Simulation summary

Cs2RbBiF6 in #225
functional: r²SCAN
V/N: 23.6 Å³/atom
experimental value: volume = 22.96 Å³/atom (diffraction)

Li2PdSi in #216
functional: r²SCAN
line resistivity at 8 nm linewidth and 300 K (square cross-section, r2SCAN): 19.0 micro-ohm cm

K4LiTa3O10 in P63mc
functional: r²SCAN
V/N: 16.0 Å³/atom

Ta6IrSi in Pm-3
functional: r²SCAN
V/N: 16.8 Å³/atom

Pt2SbTe in P-6m2
functional: r2SCAN+rVV10
minimum plasma frequency over polarization directions: 6.12 eV

BaInGeH in #156
functional: r2SCAN+rVV10 with independent particles and HSE06's gap
high-frequency dielectric constant ε∞ in the independent-particle approximation: 14.09
polarization anisotropy of the absorption onset: 0.61 eV
photovoltaic efficiency limit for an absorber thickness of 30 nm: 14.1 %
α at λ = 589 nm: 27.86 per μm

HfAg in P4/nmm
functional: r²SCAN
theoretical density: 12.06 g/cm³
energy relative to competing phases: 34 meV atom⁻¹
atomisation energy per atom: 4.69 eV atom⁻¹
electronic DOS g(EF): 0.36 per eV per atom

RbClF6 in #148
functional: r2SCAN+rVV10
maximum zone-center phonon frequency without the nonanalytic correction: 573 1/cm
wavenumber of the most intense Raman band in the 120–400 cm⁻¹ region: 373 1/cm
Raman efficiency of the most intense line between 120 and 400 cm⁻¹: 323.1 10⁻⁹ per cm and steradian
Raman efficiency summed over all non-longitudinal modes between 120 and 400 cm⁻¹: 453.6 10⁻⁹ per cm and steradian
area of the most intense Raman band in the 120–400 cm⁻¹ range as a percentage of the full-spectrum area: 49 %